Calculated properties

Q: What does DFT (PBEsol) give for the (10-10) surface of MgZnO2 (space group R-3m) (4.3 Å film)?
A: The CBM depth below vacuum is 3.16 eV.

Q: What does DFT (r2SCAN) give for Sn substituting for Nb in TaNbP4 (space group Cm) (1 in 6)?
A: The lattice parameter a is 8.882 Å, the lattice constant b is 3.334 Å, the c-axis lattice parameter is 7.559 Å, the average of the 11 shortest interatomic distances from the doping site is 2.914 Å and the volume change per atom is 1.579 %.

Q: What does DFT-LDA give for a (0 1 0)-oriented orthorhombic Pb2ZrTiO6 surface (space group Amm2, No. 38) (4.0 Å slab) (remark: doubtful: it includes the strain energy of another functional's geometry)?
A: The surface formation energy is 1.31 J/m².

Q: What does DFT (PBE) give for a (1 1 0)-oriented cubic PdFe3 surface (space group Fm-3m, No. 225) (6.2 Å slab)?
A: The net spin moment is 2.24 Bohr magnetons per atom.

Task: estimate the PBE+D3(BJ) result for the neutral selenium self-interstitial (Se_i) in trigonal NbSeTe (space group P3m1, No. 156) (36-atom supercell).
Answer: mean density of states in a window of roughly ±0.4 eV centred on EF 0.591 states/eV per atom

Task: estimate the DFT (PBE) result for YScInN3 (space group I4mm).
Answer: formation energy -1.06 eV per atom

Task: estimate the DFT (PBE) result for monoclinic In6C3Te2S (space group Cm, No. 8).
Answer: formation energy 0.38 eV per atom

Task: estimate the SevenNet-l3i5 (machine-learned potential) result for trigonal Cu2InScO4 (space group P-3m1, No. 164).
Answer: volume 13.6 Å3/atom

Q: What does RPBE give for a (110) slab of InN (~8 Å thick, outermost In replaced by Ti)?
A: The mean density of states in a window of roughly ±0.2 eV centred on EF is 0.461 states/eV per atom, the spin polarization P close to the Fermi level is 66.49 % and the largest single-site spin moment (m_max) is 0.412 μ_B.

Task: estimate the PBE0+D3(BJ) result for a (1 0 0)-oriented monoclinic Hf2N2O surface (space group C2/m, No. 12) (4.4 Å slab).
Answer: CBM depth below vacuum 2.55 eV

Task: estimate the WC result for a nanosheet of rhombohedral WSSe (space group R3m, No. 160) (N = 2 layers).
Answer: calculated electronic band gap 1.12 eV
Experimentally, WSSe (R3m) has an optical gap of 1.77 eV (film, 1 layer, 295 K, micro-photoluminescence peak).

Task: estimate the rev-vdW-DF2 result for a sheet of alpha-GeSe (space group Pnma) (5 layers).
Answer: ionization potential (IP) 4.74 eV
In the lab, GeSe (orthorhombic (GeS-type, Pnma)) shows an ionisation energy of 5.47 eV (photoemission).